Computed values

Q: What does PBE give for monoclinic Sb3AsTa4O16 in P2 (remark: doubtful: the cell and its end members may not have kept one structure)?
A: The energy of mixing from AsTaO4 and SbTaO4 in the Pnna structure is -0.979 meV/atom.

Task: estimate the SevenNet-0 (machine-learned potential) result for a (001)-oriented monoclinic RuNiGeSi surface in P2_1 (film thickness 14.1 Å).
Answer: surface energy 1.06 J/m²

Task: estimate the PET-OMat-S (machine-learned potential) result for the (001) surface of CuAuSn in I4/mmm (6.4 Å film).
Answer: surface energy 0.56 J/m²

Q: What does PBEsol give for a (111)-oriented B32 LiZn surface (film thickness 14.0 Å)?
A: The mean distance to the nearest neighbour is 2.596 Å, the distance between the film's outermost nuclei is 13.36 Å and the shortest distance between two atoms is 2.533 Å.

Q: What does PBEsol give for rutile MgF2 (remark: doubtful: it includes the strain energy of another functional's geometry)?
A: The formation energy is -3.54 eV per atom.
When it is measured, the formation enthalpy is -1124 kJ/mol (298 K, experimental value from the JANAF tables).

Q: What does rSCAN give for rhombohedral Hf2Ti3CN4 in R3m?
A: The density of states within about 0.4 eV of the Fermi level is 0.327 states/eV per atom.

Q: What does HSE06@PBE give for the (100) surface of ZrO2 in P42/nmc (3.6 Å film)?
A: The ionization energy is 7.31 eV.

Task: estimate the r2SCAN result for rhombohedral Y2O3 in R-3c.
Answer: calculated band gap 5.08 eV
Experiment gives Y2O3 (Ia-3) a band gap of 5.6 eV (approximate).